DFT results

Sc2RuBe2 in P4/mbm | DFT-LDA | density: 4.96 g/cm³ | states at Fermi level: 0.91 per eV per atom
Cs₂CaTa₂O₇ in No. 42 | DFT (r2SCAN) | formation energy: -2.92 eV per atom
CoUO₃ in No. 62 | r2SCAN+U | largest atomic moment: 2.57 μB | magnetisation: 0.00 T | lead of parallel spins over the best other order: -37 meV per magnetic atom
GaPO₄ in No. 74 | DFT (PBE) | volume: 10.0 Å³ per atom [observed: GaPO4 (P3121): volume = 12.74 Å³/atom (293 K, diffraction)]